Computed values

## W4NbMo5 (P4/mmm)
GGA-PBEsol results
formation energy per atom: -0.04 eV per atom

## scheelite LiLuF4
r²SCAN results
formation energy per atom: -4.04 eV per atom

## hexagonal ScCr2B6 (P6/mmm)
GGA-PBEsol results
formation energy per atom: -0.57 eV per atom

## tetragonal Y6In3O2 (I4/mmm)
GGA-PBEsol results
formation energy per atom: -1.38 eV per atom

## monoclinic CdSn2HgSe4 (P2/m)
PET-OMat-S (machine-learned potential) results
formation energy per atom: -0.35 eV per atom

## cubic CuAg3 (Pm-3m)
SCAN results
remark: doubtful: it includes the strain energy of another functional's geometry
formation energy per atom: 0.08 eV per atom

## FeIr3 (I4/mmm)
DFT-LDA results
remark: doubtful: it includes the strain energy of another functional's geometry
formation energy per atom: -0.01 eV per atom

## rhombohedral CaIn2 (R-3m)
AM05 results
remark: doubtful: it includes the strain energy of another functional's geometry
formation energy per atom: -0.22 eV per atom

## monoclinic C2H5F6N2Bi (P2_1/c)
DFT-LDA results
formation energy per atom: -1.11 eV per atom

## Mo4IrCoSi2 (P-4m2)
DFT-LDA results
formation energy per atom: -0.10 eV per atom

## NaZnBiSb (I4/mmm)
HSE results
formation energy per atom: -0.17 eV per atom

## Ba2CoAu (R3m)
r²SCAN results
formation energy per atom: -0.11 eV per atom

## monoclinic Lu2AlNbO7 (Cm)
SCAN results
remark: doubtful: it includes the strain energy of another functional's geometry
formation energy per atom: -3.50 eV per atom

## orthorhombic Pd5ZnAl2 (Cmmm)
AM05 results
remark: doubtful: it includes the strain energy of another functional's geometry
formation energy per atom: -0.74 eV per atom

## rhombohedral CsNaTlBi (R3m)
GGA-PBEsol results
formation energy per atom: -0.28 eV per atom

## tetragonal TiAg (I4_1/amd)
GGA-PBEsol results
formation energy per atom: 0.10 eV per atom
measured: TiAg (P4/nmm): formation enthalpy = -3.199 kJ/mol (powder, direct synthesis calorimetry)